Calculated properties

Q: What does rVV10 give for an atomically thin sheet of trigonal TaSeTe (P3m1) (4 layers)?
A: The energy of cleavage is 0.51 J/m².

Q: What does DFT (r2SCAN) give for O substituting for F in elpasolite Rb₂NaTiF₆ (1 in 24) (remark: doubtful: the cells may differ in a second way, such as a distortion that only some of them made, so their differences needn't come from the stated change)?
A: The substitutional energy is -0.71 eV.

Task: estimate the DFT (r2SCAN) result for Pt substituting for Ru in tetragonal MgRu₂B₂ (P4/mbm) (1 in 12).
Answer: a-axis lattice constant 6.117 Å, lattice parameter c 2.861 Å, mean distance between the dopant and its 6 nearest neighbours 2.391 Å and lattice volume change on a per-atom basis 1.105 %

Task: estimate the SevenNet-0 (machine-learned potential) result for CsBi2F7 (Cmmm).
Answer: formation enthalpy -2.53 eV per atom

Task: estimate the rVV10 result for Sb substituting for S (site 2 of 4) in In3Ga5Se4S4 (P1) (1 in 8).
Answer: calculated ε(lowest unoccupied) − ε(highest occupied) 0.000 eV

Q: What does BEEF-vdW give for V2Mo2Si7Ge (Cm)?
A: The mean atomic volume is 13.4 Å3/atom.

Task: estimate the DFT (r2SCAN) result for the (311) surface of ScRh3 (Pm-3m) (5.8 Å film).
Answer: density of states within about 0.2 eV of the Fermi energy 1.067 states/eV per atom

Task: estimate the rMS-RPBEl result for cubic Sc₄TeSe₃ (Pm-3m) (remark: doubtful: the cell and its end members may not have kept one structure).
Answer: energy relative to the composition-weighted average of ScSe and ScTe in their Fm-3m forms 47.29 meV atom⁻¹

Task: estimate the DFT (r2SCAN) result for neutral antisite W on the Mo sublattice (next to 8 W) in trigonal Nb₂W₄Mo₃ (P-3m1) (36-atom cell).
Answer: density of states within about 0.4 eV of the Fermi energy 0.439 states/eV per atom

Task: estimate the r²SCAN+D3(BJ)-ATM result for monoclinic NbSn₂Se₅S (Cm).
Answer: mean atomic volume 25.5 Å3/atom

Task: estimate the hybrid DFT (HSE06) result for Cu substituting for Si in orthorhombic Ir₂Si (Pnma) (25% Cu).
Answer: density of states within about 0.4 eV of the Fermi energy 0.366 states/eV per atom

Q: What does hybrid DFT (HSE06) give for a neutral Ta vacancy in tetragonal Ti₂TaGe₂ (P4/mbm) (30-atom cell, from the pure elements) (remark: doubtful: it includes the strain energy of another functional's geometry)?
A: The formation enthalpy is 3.30 eV.

Experiment gives Sb2TeSe2 (R3m) a volume of 28.79 Å³/atom (diffraction).
Task: estimate the r²SCAN+D3(BJ) result for monoclinic Sb₂TeSe₂ (C2/m).
Answer: mean atomic volume 29.1 Å3/atom

Q: What does DFT (r2SCAN) give for trigonal Sn₂S₃Te (P3m1)?
A: The density of states within about 0.4 eV of the Fermi energy is 0.200 states/eV per atom.

Q: What does DFT (r2SCAN) give for the tetragonal V₂CrCo (1 1 0) surface (P4/mmm) (8.1 Å film) (remark: doubtful)?
A: The surface energy per unit area is 2.84 J/m².

Q: What does optB88-vdW give for orthorhombic Pt₆Ir₄AlCo (Amm2) (remark: not the ground state; doubtful: it includes the strain energy of another functional's geometry)?
A: The formation enthalpy is -0.09 eV per atom.

Task: estimate the hybrid DFT (HSE06) result for Pb substituting for As in triclinic Pd₃As (P1) (1 in 8).
Answer: substitutional energy 1.03 eV

Q: What does DFT (r2SCAN) give for Cd substituting for Al (site 2 of 4) in kyanite (Al2SiO5) (P-1) (1 in 8) (remark: doubtful)?
A: The substitutional energy is 8.16 eV.

Q: What does DFT (PBEsol) give for the (10-11) surface of Fe2Co3 (R-3m) (8.5 Å film) (remark: not the ground state)?
A: The WF is 4.62 eV.

Task: estimate the DFT (PBEsol) result for the monoclinic Sc₃AsTe (1 0 0) surface (P2₁/m) (12.8 Å film).
Answer: surface energy per unit area 1.02 J/m²

Q: What does PET-OMat-S (machine-learned potential) give for the (100) surface of La5Ga2 (C2/c) (8.0 Å film)?
A: The surface energy per unit area is 0.64 J/m².

Q: What does hybrid DFT (HSE06) give for a neutral O vacancy (site 2 of 4) in triclinic RbAuS₂O₈ (P-1) (36-atom cell)?
A: The mean radial shift ⟨Δr⟩ of the defect's first neighbours (negative if inward) is -0.374 Å and the largest displacement magnitude among host-lattice atoms is 1.197 Å.

Q: What does rVV10 give for Cd substituting for Tl in KTlI2 (R-3m) (1 in 7) (remark: doubtful: it includes the strain energy of another functional's geometry)?
A: The substitutional energy is 1.30 eV.

Q: What does DFT (r2SCAN) give for rhombohedral Ti₂V₂W₃ (R-3m)?
A: The density of states within about 0.4 eV of the Fermi energy is 1.262 states/eV per atom.

Q: What does DFT (r2SCAN) give for Sn substituting for Al in L12 Pt₃Al (1 in 8)?
A: The density of states within about 0.4 eV of the Fermi energy is 0.560 states/eV per atom.

Task: estimate the r²SCAN+D3(BJ) result for rhombohedral Ti₂SbTe₂ (R-3m).
Answer: a-axis lattice constant 3.841 Å and lattice parameter c 29.28 Å

Q: What does DFT (r2SCAN) give for monoclinic AgCo₄MnTe₅Se₃ (Cm)?
A: The net magnetic moment μ is 0.29 μB per atom.

Task: estimate the DFT (r2SCAN) result for Cu substituting for Co (next to 8 Co and 4 Nb) in TaNbCo5Ni (P4/mmm) (1 in 20).
Answer: a-axis lattice constant 3.644 Å, lattice parameter c 7.164 Å and mean distance between the dopant and its 12 nearest neighbours 2.586 Å

Task: estimate the hybrid DFT (HSE06) result for a neutral Nb vacancy (site 1 of 3) in tetragonal Ta₂Nb₅ (I4/mmm) (35-atom cell, Nb-rich) (remark: doubtful: it includes the strain energy of another functional's geometry).
Answer: formation enthalpy 3.12 eV

Task: estimate the DFT (PBEsol) result for the delafossite ScAgO₂ (11-20) surface (9.6 Å film).
Answer: electron affinity 2.63 eV

Task: estimate the hybrid DFT (HSE06) result for ZrRu2Ge2 (I4/mmm).
Answer: calculated band gap 0.00 eV

Task: estimate the MGGAC result for the orthorhombic VWMo₂Si₈ (0 1 0) surface (Cmm2) (3.9 Å film).
Answer: density of states within about 0.2 eV of the Fermi energy 0.988 states/eV per atom